Calculations on tetragonal cobalt niobate (space group P4₂/mnm) with CHGNet 0.3.0 (machine-learned potential) yield a volume of 11.9 Å3/atom. When CoNb2O6 (Pbcn) is measured, the volume is 11.32 Å³/atom (diffraction). Calculations on tetragonal CaMoSe₄ (calcium molybdenum selenide) (space group I4₁/a) with HSE06 yield a volume of 28.0 Å3/atom. Calculations on La4NbAs2Te (space group P2/m) with PET-MAD-S 1.6 (machine-learned potential) yield a volume of 30.3 Å3/atom. Calculations on cubic NiPtPdCu intermetallic (space group F-43m) with HSE06 yield a volume of 13.3 Å3/atom. Calculations on rhombohedral calcium hexafluorosilicate (space group R-3) (uniaxially strained by -2% along [0001]) with PBEsol (remark: doubtful: the pseudopotential, basis or grid may have caused an error) yield a volume of 14.1 Å3/atom. Calculations on Mg2AgAlTe4 (space group I-42m) (-0.5% biaxial strain in the (100) plane) with r²SCAN+rVV10 yield a volume of 31.7 Å3/atom. With PBEsol+D3(BJ), we obtain for orthorhombic BiH₃ (bismuth hydride) (space group Ama2) a volume of 15.2 Å3/atom. With SevenNet-l3i5+D3(BJ) (machine-learned potential), we obtain for monoclinic O₂BrF (space group Cc) (under 2 GPa) a volume of 14.6 Å3/atom. Calculations on triclinic C₆H₁₂Se₂ (space group P-1) (under 2 GPa) with HSE06+D3 yield a volume of 9.2 Å3/atom. Calculations on monoclinic Cu₄CrTe₃Se (space group Cm) with PBEsol yield a volume of 21.5 Å3/atom. With BEEF-vdW, we obtain for cubic V₃Al intermetallic (space group Pm-3n) (+1.5% biaxial strain parallel to (001)) a volume of 14.0 Å3/atom. Calculations on tetragonal Cu₃CS₄ (space group I-42m) with PET-OMat-S (machine-learned potential) yield a volume of 15.6 Å3/atom. With r2SCAN, we obtain for trigonal Sr₆IrO (strontium iridium oxide) (space group P-31m) a volume of 40.3 Å3/atom. Calculations on monoclinic Mg₂ZrSnN₄ (magnesium zirconium tin nitride) (space group P2/m) with SevenNet-0 (machine-learned potential) yield a volume of 11.7 Å3/atom. Calculations on YAgGa (space group C2/m) with HSE06 yield a volume of 21.3 Å3/atom. With PBEsol, we obtain for monoclinic RbTaP₂O₈ (space group C2/m) a volume of 16.0 Å3/atom.